Computed values

| crystal | symmetry | case | functional | result | measured |
|---|---|---|---|---|---|
| α-Cs2MoO4 | Pnma | - | HSE06 | atomic volume 24 Å³/atom | volume 23.15 Å³/atom (diffraction) |
| orthorhombic InPd4As | Pnma, #62 | (114) facet | BEEF-vdW, on RPBE's structures | CO adsorption energy (BEEF-vdW) -1.25 eV | - |
| ZrNiCd | Cmcm | - | r²SCAN | density 8.11 g cm⁻³; signed distance to the hull of all other phases (positive above) -18 meV atom⁻¹; cohesive energy per atom 4.17 eV per atom; DOS(EF) 0.39 per eV per atom | - |
| RbPrB12 | Fm-3m | - | the RPA on formation and cohesion (on r²SCAN's orbitals) | formation energy from exact exchange plus RPA correlation (EXX+RPA) -0.28 eV per atom | - |
| tetragonal Au16Pd40Ta8N | P4mm, #99 | no spin | r²SCAN | density 14.44 g cm⁻³; cohesive energy per atom 4.70 eV per atom; DOS(EF) 0.452 per eV per atom | - |
| wurtz-stannite CdCu2SiS4 | - | interstitial Br atom (Br_{i}) | the study of a defect (r²SCAN, against HSE06's band edges) | energy of formation of the defect with the Fermi energy at the gap centre, in the growth limit that favours it 3.72 eV; midgap interstitial formation energy E_form relative to the elemental phase 2.64 eV | - |
| KGeIO6 | P312 | - | an optimally tuned hybrid (PBE-based, with a spin-orbit correction) | calculated optimally tuned hybrid-functional separation between the lowest direct gap and the fundamental gap 0.11 eV | - |
| orthorhombic La2Te2S | Cmc21, #36 | - | HSE06 | calculated bandgap 1.9 eV | - |
| Y5SiSe5 | C2/m | - | r²SCAN+rVV10 | density 5.04 g cm⁻³; signed distance to the hull of all other phases (positive above) -19 meV atom⁻¹; cohesive energy per atom 5.62 eV per atom; DOS(EF) 0.20 per eV per atom | - |
| double perovskite WCa3O6 | - | - | r²SCAN | single-particle level of the hole polaron measured from the VBM 2.24 eV; hole self-trapping energy 0.901 eV | - |
| orthorhombic HfRbF5 | Cmce, #64 | - | DD-RSH-CAM with spin-orbit coupling | calculated bandgap 13.2 eV | - |
| orthorhombic WO2F2 | Pmc21, #26 | Ru dopant on a W site (RuW) | the study of a defect in HSE06 (in r²SCAN+rVV10's lattice) | HSE06 donor ionization energy 2.94 eV; defect acceptor ionization energy EA − EV calculated with HSE06 1.87 eV; HSE06 depth of the defect's deepest level from the nearer band edge 1.87 eV | - |
| Hf4NiRh | F-43m | - | r²SCAN | atomic volume 19 Å³/atom | - |
| 6H-perovskite Ru2NiBa3O9 | - | - | r²SCAN | maximum atomic magnetic moment μ_max 1.72 μB; magnetic polarization J 0.00 T; magnetic energy difference ΔE = E_other − EFM (lowest-energy other order) -27 meV per magnetic atom | - |
| monoclinic Cd2HgTe3 | Cc, #9 | - | HSE06 | calculated bandgap 0.9 eV | - |
| Zn2Te3O8 | C2/c | (111) surface | r²SCAN+rVV10 | semilocal EA 2.59 eV; E_vac − E_VBM (semilocal DFT) 6.44 eV | - |